Relaxed structures from a DFT study of Ti on B's site in BP (F-43m)

They can include metastable forms and reference structures, such as a clean host or a free molecule. Learned potentials proposed many of the starting structures, and made any amorphous part.

A periodic cell (B26P27Ti, charge -2, net moment 3 μB), relaxed in DD-RSH-CAM:
54
Lattice="-6.8043 0 6.8043 0 6.8043 6.8043 -6.8043 6.8043 0" pbc="T T T"
Ti -1.003 1.005 1.014
P -3.373 3.377 3.365
P -5.654 5.656 3.374
P -7.906 7.911 3.444
B -4.514 4.516 4.52
B -6.776 6.779 4.54
B -9.052 9.054 4.525
P -5.646 3.372 5.645
P -3.37 5.649 5.645
P -10.191 7.919 5.64
P -7.916 10.195 5.64
P -7.917 5.652 5.653
P -5.649 7.92 5.653
B -6.766 4.53 6.781
B -9.055 6.79 6.793
B -4.527 6.771 6.782
B -11.287 9.069 6.789
B -6.787 9.058 6.793
B -9.068 11.288 6.79
P -7.904 3.443 7.894
P -10.2 5.655 7.913
P -5.648 5.651 7.914
P -7.92 7.923 7.921
P -3.439 7.908 7.896
P -10.189 10.191 7.91
P -5.653 10.204 7.913
P -12.331 7.976 7.963
P -7.98 12.333 7.969
B -9.049 4.524 9.051
B -11.296 6.795 9.084
B -6.784 6.787 9.06
B -13.499 9.123 9.128
B -9.055 9.057 9.067
B -4.522 9.053 9.051
B -11.323 11.326 9.067
B -6.795 11.299 9.083
B -9.122 13.505 9.13
P -7.917 5.647 10.187
P -10.187 7.914 10.197
P -5.644 7.921 10.187
P -12.457 10.233 10.227
P -7.912 10.189 10.197
P -10.232 12.462 10.229
B -9.062 6.79 11.299
B -11.325 9.062 11.337
B -6.788 9.065 11.299
B -9.06 11.327 11.338
B -13.568 11.354 11.355
B -11.351 13.572 11.355
P -7.943 7.947 12.329
P -10.224 10.225 12.462
P -12.533 12.535 12.513
B -9.102 9.109 13.492
B -11.361 11.362 13.568

A periodic cell (B26P27Ti, charge -1), relaxed in DD-RSH-CAM with forces of up to 0.33 eV/Å left:
54
Lattice="-6.8043 0 6.8043 0 6.8043 6.8043 -6.8043 6.8043 0" pbc="T T T"
Ti -0.985 0.997 0.982
P -3.386 3.381 3.36
P -5.651 5.653 3.365
P -7.888 7.93 3.439
B -9.045 4.512 4.542
B -4.521 4.515 4.517
B -6.768 6.774 4.531
B -9.065 9.057 4.523
P -5.65 3.374 5.645
P -3.385 5.647 5.636
P -5.653 7.92 5.649
P -7.922 10.197 5.647
P -7.914 5.654 5.656
P -10.196 7.923 5.656
B -6.755 4.53 6.785
B -9.053 6.792 6.794
B -4.543 6.756 6.771
B -11.299 9.084 6.806
B -6.789 9.057 6.79
B -9.085 11.3 6.793
P -7.853 3.465 7.932
P -5.645 5.645 7.926
P -10.202 5.659 7.905
P -7.918 7.923 7.92
P -3.499 7.873 7.905
P -10.189 10.197 7.919
P -5.654 10.203 7.906
P -12.363 7.982 7.977
P -7.973 12.346 7.959
B -9.064 4.524 9.045
B -11.304 6.802 9.074
B -6.787 6.785 9.06
B -9.052 9.058 9.065
B -4.534 9.064 9.051
B -11.309 11.336 9.08
B -6.791 11.303 9.067
B -9.151 13.539 9.106
B -13.514 9.159 9.154
P -7.921 5.643 10.183
P -10.189 7.918 10.187
P -5.644 7.917 10.185
P -7.908 10.191 10.188
P -10.21 12.465 10.249
P -12.432 10.238 10.251
B -9.077 6.78 11.289
B -11.307 9.059 11.348
B -6.781 9.066 11.292
B -13.579 11.348 11.354
B -11.342 13.582 11.357
P -7.939 7.935 12.294
P -10.2 10.212 12.476
P -12.507 12.506 12.496
B -9.094 9.05 13.513
B -11.347 11.349 13.567
